First-principles data

Calculations on a neutral N vacancy (site 8 of 8) in GeSi5N8 (Pm) (28-atom cell) with LDA (remark: doubtful: the k-mesh, or the interpolation on it, may be too coarse) yield a M_tot per cell of 0.376 Bohr magnetons.
Calculations on a two-dimensional (2D) nanosheet of molybdenum disulfide with GGA-PBEsol yield an ionization energy of 6.00 eV.
With PW91, we obtain for the (110) surface of CsKTe3 (Cmc21) (20.8 Å film) (remark: doubtful: it includes the strain energy of another functional's geometry) a surface energy σ of 0.17 J/m².
With r²SCAN, we obtain for the (110) surface of CaLaCd2 (Fm-3m) (5.4 Å film) (remark: doubtful: it includes the strain energy of another functional's geometry) a surface energy σ of 0.76 J/m².
With PET-OMat-S (machine-learned potential), we obtain for the (100) surface of tetragonal ZrOS (P4/nmm) (14.4 Å film) a surface energy σ of 0.76 J/m².
Calculations on antiferrodistortive strontium titanate with SevenNet-l3i5+D3(BJ) (machine-learned potential) yield a volume of 12.0 A^3/atom. As measured, it has a volume of 11.84 Å³/atom (diffraction).
With LDA, we obtain for Bi substituting for Se in Mg2Cd2SeTe3 (Amm2) (1 in 4) (remark: doubtful: it includes the strain energy of another functional's geometry) a ΔE_sub of 2.64 eV.
Calculations on Ge1 O8 Si3 (C2) with GGA-PBEsol yield a highest phonon frequency at q = 0 for the cell used in the calculation of 1163 1/cm and a ΔH_mix relative to SiO2 (P41212) and GeO2 (P41212) of 6.803 meV/atom.